PET-OMat-S (machine-learned potential) run on ZrNiAl [P-62m], (10-10) surface, 5.9 Å film finished: specific surface energy = 1.95 J/m²
DFT (PBE) run on InSbNi2O6 [R3, No. 146] (remark: not the ground state) finished: max. atomic spin moment m_s = 1.579 μ_B; vs observed: ordered moment = 1.89 μB (trigonal corundum-related Ni3TeO6 type, for Ni, 1.7 K, neutron powder diffraction)
PET-MAD-S 1.6 (machine-learned potential) run on indium aluminum antimonide (InAlSb2) [P-4m2, No. 115], germanium dopant on an antimony site (Ge_Sb), 1/16 substitution finished: substitutional energy = 0.71 eV
DFT (PBE) run on monoclinic AlNbO4 [C2/m], (001) surface, 18.7 Å film finished: CBM depth below vacuum = 3.63 eV
DFT-LDA run on CaBiS2F, sheet finished: ionization potential (IP) = 5.40 eV
DFT-LDA run on InGaSeTe [R3m], neutral In vacancy, under +1% of biaxial strain in the (0001) plane (on the ordered crystal's own axes), 28-atom cell, from the pure elements (remark: doubtful: it includes the strain energy of another functional's geometry) finished: formation enthalpy = 2.49 eV
r2SCAN meta-GGA run on Mn2Co4GaSi [R-3m], neutral Mn vacancy, 32-atom cell finished: density of electronic states g(E) within roughly 0.4 eV on either side of the Fermi level = 0.562 states/eV per atom, spin polarization around the Fermi energy = 12.00 %, total spin moment m_s of the cell = 34.92 μ_B, max. atomic spin moment m_s = 2.967 μ_B
DFT (PBE) run on copper indium oxide [C2/m, No. 12], zinc dopant on a copper site (Zn_Cu), (11-20)-oriented, in-plane biaxial strain of +0.75%, 1 of 9 sites doped (remark: doubtful: it includes the strain energy of another functional's geometry) finished: substitutional energy = -0.45 eV
DFT (PBE) run on KNaTaNbO6 [F-43m] finished: cell volume per atom = 12.8 Å³ per atom
r2SCAN meta-GGA run on titanium molybdenum aluminum carbide (TiMoAlC) [P-3m1, No. 164], (11-20) face, 4.5-Å-thick slab finished: work function = 3.82 eV
DFT (PBE) run on Ti-Mo compound TiMo [Cmmm, No. 65] finished: cell volume per atom = 16.0 Å³ per atom
MS2 run on tantalum lead selenide (TaPbSe2) [P-6m2, No. 187], tungsten dopant on a tantalum site (W_Ta), W doping level: 25% (remark: doubtful) finished: density of electronic states g(E) within roughly 0.4 eV on either side of the Fermi level = 0.239 states/eV per atom
DFT (PBEsol) run on Au-Be compound AuBe [P213, No. 198], (001) face, 4.7-Å-thick slab finished: work function = 4.86 eV
DFT (PBE) run on In2AlGaS6 [R3] finished: harmonic mean of the directional hole effective masses = 0.674 m0, energy relative to the composition-weighted average of InGaS3 and InAlS3 in their R3c forms = 1.468 meV atom⁻¹
DFT (PBE) run on Ir-Pd compound IrPd2 [P-3m1, No. 164], copper dopant on an iridium site (Cu_Ir), 1/9 substitution finished: a-axis lattice constant = 2.762 Å, unit-cell parameter c = 6.757 Å, average distance from the dopant site to its 12 nearest neighbors = 2.749 Å, change in average atomic volume = -0.371 %
RPBE run on K6MnO4 [P63mc], In substituting for Mn, 1 in 4 (remark: doubtful: the moment doesn't fit the electron count, so bands are partly filled on this k-mesh) finished: total spin moment m_s of the cell = 14.26 μ_B, max. atomic spin moment m_s = 4.144 μ_B
DFT (PBEsol) run on Ni-Mn-Ga compound Ni2MnGa [I4/mmm, No. 139], (100) face, 5.6-Å-thick slab finished: mean NN distance = 2.440 Å, film thickness (nucleus to nucleus) = 3.951 Å, minimum nearest-neighbour distance = 2.361 Å
SevenNet-0 (machine-learned potential) run on Ge2BiSbTeSe4 [Cm, No. 8] finished: maximum phonon frequency at Γ (simulation cell) = 177.2 cm^-1
DFT (PBE) run on Zn-Al compound ZnAl6 [R-3m, No. 166] finished: density of electronic states g(E) within roughly 0.4 eV on either side of the Fermi level = 0.373 states/eV per atom
PW91 run on Si5GeN8 [Cc, No. 9], gallium dopant on a silicon site (Ga_Si) (site 2 of 5), 1/10 substitution (remark: doubtful: the moment doesn't fit the electron count, so bands are partly filled on this k-mesh) finished: total spin moment m_s of the cell = 0.500 μ_B, max. atomic spin moment m_s = 0.090 μ_B
PBEsol0 run on monoclinic caustic soda finished: computed largest energy gap near the Fermi level = 5.446 eV, computed energy separation between the highest filled and lowest empty states = 5.446 eV
revPBE run on Ti-Rh-Co-Al compound TiRhCoAl [P4mm, No. 99], (110) face, 6.4-Å-thick slab finished: work function = 4.20 eV
DFT (PBE) run on zinc selenate(001) surface [P2/c, No. 13], 9.6-Å-thick slab (remark: doubtful: the cells may differ in a second way, such as a distortion that only some of them made, so their differences needn't come from the stated change) finished: mean NN distance = 1.725 Å, film thickness (nucleus to nucleus) = 10.81 Å, minimum nearest-neighbour distance = 1.670 Å
DFT (PBEsol) run on wurtzite magnesium monosulfide(10-10) surface [P63mc, No. 186], 3.5-Å-thick slab finished: CBM depth below vacuum = 2.81 eV
PBE+D3(BJ) run on magnesium tin oxide (MgSn3O4) [Pmm2, No. 25], 2D sheet, 1L nanosheet finished: mean NN distance = 2.104 Å, vertical distance between the top and bottom atoms = 2.388 Å, a-axis lattice constant = 3.913 Å, unit-cell parameter b = 7.561 Å
PET-MAD-S 1.6 (machine-learned potential) run on In4PAs3 [Cm, No. 8] finished: cell volume per atom = 27.7 Å³ per atom
PET-MAD-S 1.6 (machine-learned potential) run on Ga3AlN3As [P3m1, No. 156], neutral nitrogen-on-arsenic antisite (N_As), supercell size: 32 atoms, reference: pure elements finished: formation enthalpy = -1.57 eV
DFT (PBE) run on rhombohedral elemental bismuth(11-20) surface [R-3m, No. 166], 9.2-Å-thick slab (remark: doubtful) finished: density of electronic states g(E) within roughly 0.2 eV on either side of the Fermi level = 0.236 states/eV per atom
DFT (PBEsol) run on thallium bismuth diselenide [R-3m, No. 166], mercury dopant on a thallium site (Hg_Tl), +2% biaxial strain in the (0001) plane (indexed on the ordered cell), 1 in 7 finished: a-axis lattice constant = 4.322 Å, unit-cell parameter c = 21.37 Å, average distance from the dopant site to its 6 nearest neighbors = 3.118 Å, change in average atomic volume = -2.026 %
r2SCAN meta-GGA run on hafnium platinum nickel germanide (Hf2PtNiGe2) [P-4m2, No. 115], neutral nickel-on-platinum antisite (Ni_Pt), supercell size: 24 atoms, reference: pure elements finished: formation enthalpy = 0.92 eV
DFT (PBE) run on In2GaAlN4 [P3m1], (11-20) surface, 6.7 Å film finished: CBM depth below vacuum = 4.54 eV
DFT (PBE) run on Rh-Co compound RhCo [R-3m, No. 166], (10-10) face, 6.1-Å-thick slab finished: density of electronic states g(E) within roughly 0.2 eV on either side of the Fermi level = 1.525 states/eV per atom, spin polarization around the Fermi energy = -38.19 %, max. atomic spin moment m_s = 2.069 μ_B